First-principles data

W4MoReO16F2 (No. 12) | r²SCAN | cell volume per atom 13.8 Å³/atom
Sn2As (No. 164) | r²SCAN+rVV10 | cell volume per atom 25.4 Å³/atom
dreyerite (BiVO4) | r²SCAN+rVV10 | cell volume per atom 14.2 Å³/atom [expt.: volume 14.63 Å³/atom (diffraction)]
LiY2MgZrN4 (No. 160) | r²SCAN | cell volume per atom 12.5 Å³/atom
HfSnO4 (P21212) | r²SCAN | cell volume per atom 12.1 Å³/atom
LuMnGa (Pnma) | r²SCAN | cell volume per atom 19.3 Å³/atom
Ba2C6(CN2) (No. 164) | r²SCAN | cell volume per atom 15.0 Å³/atom
CdGeN2 (No. 122) | r²SCAN | cell volume per atom 13.1 Å³/atom
CdGa2SiAs4 (No. 121) | r²SCAN+rVV10 | cell volume per atom 23.1 Å³/atom
NaSrHgBi (P4/nmm) | r²SCAN+rVV10 | cell volume per atom 29.6 Å³/atom
Co4PtGa5 (No. 123) | r²SCAN | cell volume per atom 12.3 Å³/atom
ullmannite-type BiIrSe | r²SCAN | cell volume per atom 21.3 Å³/atom
SrCaN (No. 160) | r²SCAN | cell volume per atom 26.7 Å³/atom
LiRhGeO4 (Imma) | r²SCAN | cell volume per atom 10.4 Å³/atom
Zn2AuInSn2Te8 (No. 81) | r²SCAN+rVV10 | cell volume per atom 32.8 Å³/atom
Sc2WC3 (No. 151) | r²SCAN | cell volume per atom 11.4 Å³/atom